DFT results

Crystal; Space group; Case; Method; Remark; Result; measured
Ag2CdSnSe3S; #8; Pd_Ag; r2SCAN+rVV10, against HSE06's band edges; -; "defect's deepest level, from the nearer band edge 0.30 eV; defect's donor level, below the conduction-band bottom 0.52 eV; defect's classical barrier to capture 0.17 eV; peak energy of the acceptor's emission 0.34 eV"; -
Ca3N2; #12; -; DFT-r2SCAN; -; formation energy -0.88 eV/atom; Ca3N2 (Ia-3): formation enthalpy -108.2 kcal/mol (298 K)
LiMg2AlO4; #26; -; DFT-r2SCAN; -; bulk modulus 166 GPa; -
VO2; #14; -; r2SCAN+rVV10; -; volume 10.9 Å³/atom; volume 9.79 Å³/atom (diffraction)
In4AsP3; Pmn21; -; r2SCAN+rVV10; -; magnetic moment 0.00 μB/atom; -
LaTiN2; P4/nmm; (102) surface; DFT-r2SCAN; -; work function 3.52 eV; -
Co2B; I4/mcm; -; DFT-r2SCAN; -; volume 8.6 Å³/atom; volume 8.85 Å³/atom (diffraction)
(10-12) Zr3SnC2 MAX phase surface; -; -; DFT-r2SCAN; -; work function 3.41 eV; -
Li2MgSiTe4; #31; -; DFT-HSE06; -; volume 30.5 Å³/atom; -
Ag3Mg2SbO6; #12; elements: metals; r2SCANh; -; energy of the cheapest swap of two unlike atoms 3.10 eV; -
ScNiAs; F-43m; -; DFT-HSE06; -; "calculated least direct gap 1.63 eV; calculated band gap with spin-orbit coupling 0.68 eV"; -
La3IrO6; R-3; (10-11) surface; DFT-r2SCAN; may be polar; surface energy 1.04 J/m2; -
(001) HgCd2ZnTe4 surface; #115; -; the study of adsorption in HSE06 (starting from r2SCAN+rVV10's structures); -; "adsorption energy of O by HSE06 2.35 eV; adsorption energy of S by HSE06 0.87 eV; adsorption energy of O less that of S by HSE06 1.48 eV"; -
Ta20N19; #166; compare: mixture; DFT (LDA); -; calculated band gap in LDA 0.00 eV; -
(001) TiTa2Au surface; #129; -; DFT-r2SCAN; on (001), O next to Ti, H to Au and Ti; energy of H2O's fragments side by side in r2SCAN -0.54 eV; -
Fe8SnSe18; P21; -; DFT-HSE06; -; calculated least direct gap 1.13 eV; -